formula & space group & theory & theoretical bandgap [eV] & observed \\
\hline
BaSr$_3$ & Fm-3m & DFT-r2SCAN & 0.00 & - \\
GeNCl & Pca2$_1$ & DFT-HSE06 & 4.85 & - \\
Hf$_2$S$_3$ & R3m & DFT-r2SCAN & 0.00 & - \\
Cs$_3$(PF$_6$)$_2$Br & R-3c & DD-r2SCANH with spin-orbit coupling & 8.24 & - \\
HfS$_2$ & Pca2$_1$ & r2SCAN+rVV10 & 1.44 & HfS2 (1T layered, P-3m1): band gap 2.0 eV \\
BaI$_2$ & Pmn2$_1$ & DD-RSH-CAM with spin-orbit coupling & 5.54 & - \\
Cs$_2$CaF$_4$ & I4/mmm & DFT-HSE06 & 8.19 & - \\
CsAu$_4$ & P-6m2 & DFT-r2SCAN & 0.00 & - \\
Mg(ClO$_2$)$_2$ & C2/m & DFT-HSE06 & 3.49 & - \\
NaCaBO$_3$ & C2/m & DFT-HSE06 & 4.77 & - \\
Li$_5$BaCu$_3$ & P6/mmm & DFT-r2SCAN & 0.00 & - \\
orthorhombic GeSe & - & DFT-HSE06 & 1.36 & band gap 1.08 eV (powder, optical reflectance) \\